Calculations on Co2Ti3Si3 (Cmcm, orthorhombic) (-1.2% axial strain in the [010] direction) with PBEsol yield an average volume per atom of 13.2 Å3/atom.

With PET-MAD-S 1.6 (machine-learned potential), we obtain for PdSnF6 (R-3m) an average volume per atom of 12.8 Å3/atom.

Calculations on Ni4TiHf2Ge4 (Immm, orthorhombic) with r²SCAN yield an average volume per atom of 14.4 Å3/atom.

Calculations on VNbCaO6 (Cm, monoclinic) with r²SCAN yield an average volume per atom of 13.0 Å3/atom.

Experimentally, CO2 (Pa-3) has a volume of 14.82 Å³/atom (150 K, diffraction). Calculations on carbon dioxide (CO2) (P42/mnm, tetragonal) (initial space group P42/mnm) with rVV10 (remark: doubtful: two programs disagree under rVV10) yield an average volume per atom of 14.0 Å3/atom.

Calculations on As2NbTe3 (P-3m1) with r²SCAN+rVV10 yield an average volume per atom of 25.6 Å3/atom.

Calculations on Ba4NiAgO8 (Cmmm) (+2% uniaxial strain along [100]) with PET-OMat-S (machine-learned potential) yield an average volume per atom of 16.3 Å3/atom.

Calculations on PdV2Ta6 (Immm, orthorhombic) with PBEsol yield an average volume per atom of 16.3 Å3/atom.

With PBE0, we obtain for AlCd2LiTe4 (I-42m, tetragonal) an average volume per atom of 32.6 Å3/atom.

When CsMnBr3 (P63/mmc) is measured, the volume is 32.76 Å³/atom (diffraction). With r²SCAN, we obtain for cesium manganese tribromide (CsMnBr3) (P63/mmc, hexagonal) (remark: not the ground state) an average volume per atom of 33.4 Å3/atom.

With PBEsol, we obtain for In4Ni (I41/a, tetragonal) (remark: doubtful: this method may have relaxed the cell to another structure than the given one) an average volume per atom of 21.9 Å3/atom.

Calculations on IrMo2O6 (P-3m1, trigonal) (under an applied pressure of 2.5 GPa) with r²SCAN (remark: not the ground state) yield an average volume per atom of 9.9 Å3/atom.

Experimentally, GaFe2Ti (Fm-3m) has a volume of 12.54 Å³/atom (diffraction). With MACE-MPA-0 (machine-learned potential), we obtain for GaFe2Ti (Fm-3m, cubic) an average volume per atom of 12.5 Å3/atom.

With HSE06, we obtain for NiMn4Ta5 (P4/mmm, tetragonal) an average volume per atom of 14.2 Å3/atom.

In the lab, C10H10Cl4N2Pt (C2/m) at ambient pressure shows a volume of 11.74 Å³/atom (173 K, diffraction). Calculations on C10H10Cl4N2Pt (C2/m) (at 3 GPa) with rVV10 yield an average volume per atom of 10.4 Å3/atom.

Calculations on RaP2O6 (P-31m) with HSE06 yield an average volume per atom of 12.1 Å3/atom.

Calculations on Sn4Ag5 (I4/mmm, tetragonal) with PBEsol yield an average volume per atom of 20.4 Å3/atom.

With PET-MAD-S 1.6 (machine-learned potential), we obtain for tungsten diarsenide (WAs2) (C2/m, monoclinic) (biaxially strained by +1.2% in the (100) plane) an average volume per atom of 17.4 Å3/atom.

Calculations on Ga6PAs5 (Cm, monoclinic) (biaxially strained by -1% in the (010) plane) with r²SCAN yield an average volume per atom of 22.0 Å3/atom.

Calculations on neon (Ne) (Fm-3m, cubic) with r²SCAN+D3(BJ) (remark: doubtful: two programs disagree under rVV10) yield an average volume per atom of 17.3 Å3/atom.

With HSE06, we obtain for Rb3TcO4 (I-42m) an average volume per atom of 21.7 Å3/atom.

Calculations on IrLiRbCl6 (P-31m, trigonal) with PET-OMat-S (machine-learned potential) yield an average volume per atom of 28.1 Å3/atom.

Calculations on Cu8Nb (I4/mmm, tetragonal) with r²SCAN yield an average volume per atom of 12.4 Å3/atom.

With r²SCAN, we obtain for Mn4C2PSe (P-6m2, hexagonal) an average volume per atom of 11.6 Å3/atom.